DFT results

Formula & Space group & Functional & Result & expt. \\
\hline
Sc$_3$SnN & Pm$\bar{3}$m & r2SCAN meta-GGA & interband contribution to ε$_2$ at 0.5 eV 0.48; interband contribution to ε$_2$ at 0.75 eV 4.3; interband contribution to ε$_2$ at 1 eV 24; interband contribution to ε$_2$ at 1.25 eV 32; interband contribution to ε$_2$ at 1.5 eV 19; interband contribution to ε$_2$ at 2 eV 7.8 & - \\
ZnAs2 & P21/c & GW (G0W0 from r2SCAN) & theoretical band gap 1.00 eV & band gap 0.98 eV (300 K, exciton line in transmission plus binding energy) \\
C15H14INO & P21 & r2SCAN+rVV10 & C 2p orbital occupancy per atom 2.8; DOS-weighted average of E − E$_{VBM}$ over occupied C 2p states -5.42 eV; H 1s orbital occupancy per atom 0.7; DOS-weighted average of E − E$_{VBM}$ over occupied H 1s states -5.94 eV; O 2p orbital occupancy per atom 4.2; DOS-weighted average of E − E$_{VBM}$ over occupied O 2p states -4.91 eV & - \\
TaCoP & Pnma & r2SCAN meta-GGA & logarithmic volume derivative of the magnetic moment 2.17; bulk modulus (K) 264 GPa & - \\
C18H36Cl4N8O6Pt & P-1 & r2SCAN+rVV10 & average electron effective mass 40.00 m0 & - \\
KFeTi2O6 & C2/c & r2SCAN+U & electron DOS mass m$_{de}$ 5.7 m0; effective DOS N$_c$ (T = 300 K) 3.4e+20 cm^-3; energy difference from the first conduction band to the next with the same spin 0.00 eV; effective hole mass 9.7 m0; density of states effective mass of holes 12 m0; effective density of states in the valence band at room temperature 1.1e+21 cm^-3 & - \\
TiNbO$_4$ & C2/m & HSE06 hybrid DFT & theoretical minimum direct band gap 1.56 eV & - \\
Co$_2$Te$_5$ & C2/c & r2SCAN meta-GGA & electric field gradient (EFG) V$_{zz}$ at cobalt nuclei -1.48 ×10²¹ V/m²; EFG asymmetry parameter η at the Co site 0.64; size of the Co NMR quadrupolar coupling C$_Q$ 15.0 MHz; position of the highest-frequency peak in the cobalt NQR spectrum 3.07 MHz & - \\
AgBi$_2$SnSe$_4$ & P2/m & r2SCAN+rVV10 & electric field gradient (EFG) V$_{zz}$ at silver nuclei -1.12 ×10²¹ V/m²; EFG asymmetry parameter η at the Ag site 0.66; electric field gradient (EFG) V$_{zz}$ at tin nuclei -3.91 ×10²¹ V/m²; EFG asymmetry parameter η at the Sn site 0.43 & - \\
Y$_2$Pt$_3$AgGa$_4$ & P$\bar{4}$m2 & r2SCAN meta-GGA & ⟨V$_{Bader}$⟩(Y) 16.0 Å^3; ⟨V$_{Bader}$⟩(Pt) 25.6 Å^3; ⟨V$_{Bader}$⟩(Ag) 19.4 Å^3; ⟨V$_{Bader}$⟩(Ga) 14.6 Å^3 & - \\
Rb3NpO4(OH)2·3H2O & C2/c & r2SCAN meta-GGA & theoretical minimum vertical band gap in the presence of SOC 1.55 eV & - \\
Zr$_5$Sn & Cmmm & r2SCAN meta-GGA & interband contribution to ε$_2$ at 0.5 eV 85; interband contribution to ε$_2$ at 0.75 eV 59; interband contribution to ε$_2$ at 1 eV 50; interband contribution to ε$_2$ at 1.25 eV 37; interband contribution to ε$_2$ at 1.5 eV 26; interband contribution to ε$_2$ at 2 eV 18 & - \\
TiAl$_3$ (titanium trialuminide) & I4/mmm & r2SCAN meta-GGA & Ti 3d PDOS at E$_F$ (states/eV/Ti atom) 0.82; Al 3p PDOS at E$_F$ (states/eV/Al atom) 0.10 & - \\
CuAu$_2$Zn & I4/mmm & r2SCAN meta-GGA & electric field gradient (EFG) V$_{zz}$ at copper nuclei 0.08 ×10²¹ V/m²; EFG asymmetry parameter η at the Cu site 0.00; size of the Cu NMR quadrupolar coupling C$_Q$ 0.430 MHz; position of the highest-frequency peak in the copper NQR spectrum 0.215 MHz; electric field gradient (EFG) V$_{zz}$ at zinc nuclei -0.02 ×10²¹ V/m² & - \\
Bi$_4$V$_2$O$_{11}$ & Cm & r2SCAN meta-GGA & non-SOC r2SCAN band gap 2.79 eV & - \\
InGaSnO$_5$ & P2/m & GW (G0W0 from r2SCAN) & theoretical band gap 3.81 eV & - \\